{"compound": "Cs2MoOBr5", "space_group": "I4mm", "method": "LDA", "largest atomic spin magnetic moment [μ_B]": 0.757}
{"compound": "perovskite gadolinium scandate", "method": "LDA+U", "largest atomic spin magnetic moment [μ_B]": 6.862}
{"compound": "manganese gallium selenide", "space_group": "I-4", "method": "vdW-DF2", "largest atomic spin magnetic moment [μ_B]": 4.199, "experiment": "ordered moment 4.8 μB (for Mn, neutron powder diffraction at 4.2 and 3 K)"}
{"compound": "Fr2RhF5", "space_group": "P4/mmm", "system": "ε_biax = -3% in the (001) plane", "method": "r2SCAN+D3(BJ)", "largest atomic spin magnetic moment [μ_B]": 0.000, "strain energy E_s [meV atom⁻¹]": 5.730, "⟨σ_∥⟩ (tension positive) [GPa]": -1.394}
{"compound": "copper metasilicate", "space_group": "Pmma", "method": "vdW-DF-C09", "remark": "not the ground state", "largest atomic spin magnetic moment [μ_B]": 0.000}
{"compound": "GeCu2O4", "space_group": "Fddd", "system": "+2% (110) biaxial strain, out-of-plane dimension fixed", "method": "r2SCAN+D3(BJ)-ATM", "largest atomic spin magnetic moment [μ_B]": 0.680, "experiment": "unstrained GeCu2O4 (I41/amd): ordered moment 0.89 μB (for Cu, 2 K, neutron powder diffraction)"}
{"compound": "DyFe2O6", "space_group": "P-31m", "method": "PBEsol", "largest atomic spin magnetic moment [μ_B]": 4.881}
{"compound": "chromium silicon telluride", "space_group": "R-3", "system": "uniaxial strain ε = +2.4% along [1-100]", "method": "HISS", "largest atomic spin magnetic moment [μ_B]": 3.540, "experiment": "unstrained CrSiTe3 (rhombohedral van der Waals layered, R-3): ordered moment 2.8 μB (single crystal, for Cr, 2 K, isothermal magnetization)"}
{"compound": "VGaF3", "space_group": "Pm-3m", "method": "PBEsol+SOC", "largest atomic spin magnetic moment [μ_B]": 2.564, "largest magnitude of the atomic orbital moment μ_L [μ_B]": 0.045}
{"compound": "RbCrF6", "space_group": "R-3", "system": "ε_biax = -2.4% in the (0001) plane", "method": "PBEsol", "largest atomic spin magnetic moment [μ_B]": 0.884, "strain energy E_s [meV atom⁻¹]": 1.654, "⟨σ_∥⟩ (tension positive) [GPa]": -0.796}
{"compound": "CrAuSe4", "space_group": "P2/m", "method": "mBEEF", "largest atomic spin magnetic moment [μ_B]": 3.130}
{"compound": "nickel orthosilicate spinel", "method": "vdW-DF", "largest atomic spin magnetic moment [μ_B]": 1.577, "experiment": "Ni2SiO4 (Pnma): ordered moment 2.08 μB (for Ni, 2 K, neutron powder diffraction)"}
{"compound": "VClBr3", "space_group": "Pmn21", "system": "pressurized to 4 GPa", "method": "r2SCAN+rVV10", "largest atomic spin magnetic moment [μ_B]": 0.979}
{"compound": "FrOsF6", "space_group": "R-3m", "system": "ε_biax = -1% in the (10-10) plane", "method": "PBEsol", "largest atomic spin magnetic moment [μ_B]": 1.586, "strain energy E_s [meV atom⁻¹]": 0.335, "⟨σ_∥⟩ (tension positive) [GPa]": -0.272}
{"compound": "MoAlO4", "space_group": "Cmmm", "system": "at the lattice parameters of MoInO4", "method": "PBEsol+SOC", "largest atomic spin magnetic moment [μ_B]": 0.935, "largest magnitude of the atomic orbital moment μ_L [μ_B]": 0.066}
{"compound": "ilmenite-type sodium manganese trichloride", "system": "ε_biax = -3% in the (11-20) plane", "method": "LDA", "largest atomic spin magnetic moment [μ_B]": 4.593}